Computed values

Compound, Space group, System, experiment, Theory, Remark, Result
lutetium telluride (Lu2Te3), #167, -, -, optB88-vdW, doubtful: the cell isn't fully relaxed, electron band mass 0.49 mₑ
TiPtS2Se2, #10, -, -, r2SCAN+rVV10, doubtful: it includes the strain energy of another functional's geometry, formation energy per atom -0.88 eV/atom
YAgOS, #119, at 6 GPa, -, PBE, -, ΔV/V_0 -6.461 %
strontium hafnium oxide (SrHfO3), #221, at 20 GPa, "SrHfO3 (Pnma): band gap 6.1 eV (film, spectroscopic ellipsometry)", GW (G₀W₀@PBE), -, theoretical minimum direct band gap 5.948 eV
Mg3CdZn4O8, Pm, +3% shear strain between [001] and [010], -, PBE, -, orientationally averaged effective hole mass (harmonic average) 0.724 mₑ; strain energy 1.384 meV per atom; tangential stress 1.166 GPa
Sn2NbTiO6, I4mm, +3% biaxial strain in the (001) plane, -, PBEsol, -, unit-cell parameter a 5.759 angstrom; lattice constant c 7.860 angstrom; density 6.042 g cm⁻³; avg. NN distance r_NN 2.056 angstrom; shortest center-to-vertex distance in the O coordination polyhedron 1.863 angstrom; longest center-to-vertex distance in the O coordination polyhedron 2.049 angstrom
Y2CdS4 thiospinel, -, at 0.5 GPa, -, r2SCAN+D3(BJ)-ATM, -, electron band mass 0.26 mₑ
AlGa3O6, R3, -1% biaxial strain in the (0001) plane, -, PBE, -, "orientationally averaged effective hole mass (harmonic average) 1.432 mₑ; strain energy 2.886 meV per atom; average in-plane normal stress (+ tensile, − compressive) -4.762 GPa"
ordered VS1.5Se0.5, -, free-standing 2D crystal, -, PBE, -, theoretical bandgap 0.00 eV
ScYAl2O6, P-3m1, at 2.5 GPa, -, PBE, -, electron band mass 0.43 mₑ
wurtzite CdO, -, +1% biaxial strain in the (11-20) plane, unstrained CdO (Fm-3m): volume 12.95 Å³/atom (diffraction), PET-OMat-S (machine-learned potential), -, mean atomic volume 17.2 Å³/atom
ordered CuAl0.5Ga0.5O2, #149, -, -, MACE-MPA-0 (machine-learned potential), -, Hill-averaged shear modulus G_H 62.78 GPa; VRH-averaged elastic modulus E 165.1 GPa; highest zone-center phonon frequency of the computed cell 707.4 cm-1; energy relative to the P-3m1 ordering 0.641 meV per atom
HfNbSi2C4, P3m1, "+1.5% uniaxial strain along [0001], other dimensions held", -, optB88-vdW, -, density of states within about 0.4 eV of the Fermi energy 0.277 states/eV per atom; strain energy 2.849 meV per atom; axial stress under uniaxial loading (tensile positive) 4.594 GPa
Mo-Al compound MoAl5, #182, -, -, AM05, -, density of states within about 0.4 eV of the Fermi energy 0.191 states/eV per atom
ordered Si2.5Ge0.5N4, #6, +1.5% biaxial strain in the (001) plane, -, vdW-DF-cx, -, theoretical minimum direct band gap 3.914 eV
nickel oxide (NiO), #225, "+2% biaxial strain in the (001) plane, other dimensions held", -, rigid-ion Morse (force field), not the ground state, "strain energy 9.670 meV per atom; average in-plane normal stress (+ tensile, − compressive) 7.883 GPa"